Computed values

rock-salt LaTe
functional: TM
mean atomic volume: 33.2 Å³ per atom
expt.: volume = 32.91 Å³/atom (diffraction)

orthorhombic Ga₄Pt₅Ba₂ [Fmmm], Zn(Ga), 1 out of 12
functional: r2SCAN+SOC
electronic density of states near the Fermi level (within about 0.4 eV): 0.363 states/eV per atom

CsCl-type RuSi [Pm-3m], Re(Si), 1 out of 16
functional: r2SCAN+D3(BJ)-ATM
electronic density of states near the Fermi level (within about 0.4 eV): 0.198 states/eV per atom
spin polarization P close to the Fermi level: 10.09 %
total magnetic moment per cell: 2.292 μB
largest local spin magnetic moment μ_spin: 1.500 μB

Ru6CoAg [P4/mmm], neutral Co vacancy, 32-atom cell
functional: HSE
electronic density of states near the Fermi level (within about 0.4 eV): 0.991 states/eV per atom

tetragonal Mn₂ErSi₂ [I4/mmm], (1 0 0) surface, 3.8 Å slab
functional: GGA-PBEsol
magnetic moment: 1.61 Bohr magnetons per atom

rhombohedral ZrNiF₆ [R-3], neutral V(Ni), 32 atoms/cell
functional: HLE16
remark: doubtful
total magnetic moment per cell: 8.003 μB
largest local spin magnetic moment μ_spin: 1.849 μB

rhombohedral GaCu₂PdSc₄ [R-3m], neutral V(Cu), 32 atoms/cell
functional: r²SCAN
electronic density of states near the Fermi level (within about 0.4 eV): 0.683 states/eV per atom

orthorhombic ZnSc₃C [Cmcm]
functional: HSE
Debye temperature derived from elastic moduli: 423.9 K

orthorhombic Mg₂SiO₄ [Fddd], (0 1 0) surface, 11.6 Å slab
functional: HSE
γ_surf: 0.84 J m-2

monoclinic PtSbAs [P2₁/c], (0 0 1) surface, 6.3 Å slab
functional: GGA-PBEsol
γ_surf: 0.87 J m-2

hexagonal GaPt₂Mg₄Si [P-6m2], neutral Pt(Ga), 32 atoms/cell
functional: optB88-vdW
remark: doubtful
electronic density of states near the Fermi level (within about 0.4 eV): 0.268 states/eV per atom

ScZrN2 [R-3m], C substituting for N, 1 in 14
functional: r2SCAN+D3(BJ)-ATM
electronic density of states near the Fermi level (within about 0.4 eV): 0.216 states/eV per atom

cubic Zn₄RhY [F-43m], La(Y), 1 out of 4
functional: r²SCAN
energy of substitution: 0.88 eV

Ca2Pd3AuAl4 [P-4m2], Na substituting for Ca, 1 in 8
functional: GGA-PBEsol
energy of substitution: 1.44 eV

Cd2Zn2S3Se [R3m], (11-20) surface, 4.0 Å film
functional: DFT-LDA
electron affinity: 3.61 eV

CoO₈Cl₂, Br(Cl) in a sheet, 1 out of 6
functional: r2SCAN+rVV10
electron affinity: 5.83 eV